First-principles data

[MACE-MPA-0 (machine-learned potential)] monoclinic BiLa6SbS6 (space group Cm): volume = 33.8 Å³/atom
[r²SCAN] monoclinic AlGa2ScN4 (space group Pm), external pressure of 6 GPa: volume = 11.5 Å³/atom
[PBEsol] rhombohedral Zn4PbTe5 (space group R-3m), external pressure of 4 GPa: volume = 23.1 Å³/atom
[r²SCAN] tetragonal TiHfCa2O6 (space group I4/m), external pressure of 6 GPa: volume = 11.7 Å³/atom
[PBEsol] tetragonal ZnRu3Ta8 (space group P4/mmm): volume = 16.2 Å³/atom
[HSE06] rhombohedral BiAlO3 (space group R3c), -1% biaxial strain in the (11-20) plane: volume = 10.9 Å³/atom
[HSE06] monoclinic Zr2Sc2Se3S3 (space group Pm): volume = 23.0 Å³/atom
[PBEsol] LiYbAg2Sb2 (space group P-3m1), +3% biaxial strain in the (0001) plane: volume = 21.9 Å³/atom
[HSE06] monoclinic Al2PtCo (space group P2_1) (remark: doubtful): volume = 13.7 Å³/atom
[SCAN] trigonal InScSe2 (space group P-3m1): volume = 25.9 Å³/atom
[PBEsol] rhombohedral Nb2HfSi2C5 (space group R3m): volume = 12.8 Å³/atom
[rVV10] Zr2TaS6 (space group C2/m): volume = 21.9 Å³/atom
[PET-MAD-S 1.6 (machine-learned potential)] Hg2SnS2Te (space group I4/mmm), at 4.5 GPa: volume = 23.4 Å³/atom
[PBEsol] trigonal Os2Mo3V4 (space group P-3m1), external pressure of 8 GPa: volume = 13.5 Å³/atom
[HSE06+D3(BJ)] monoclinic C3H6NSb (space group C2/c), external pressure of 4 GPa: volume = 9.4 Å³/atom [observed: C3H6NSb (C2/c) at ambient pressure: volume 12.48 Å³/atom (173 K, diffraction)]
[LAK] tetragonal NbTaN (space group P4/nmm): volume = 13.5 Å³/atom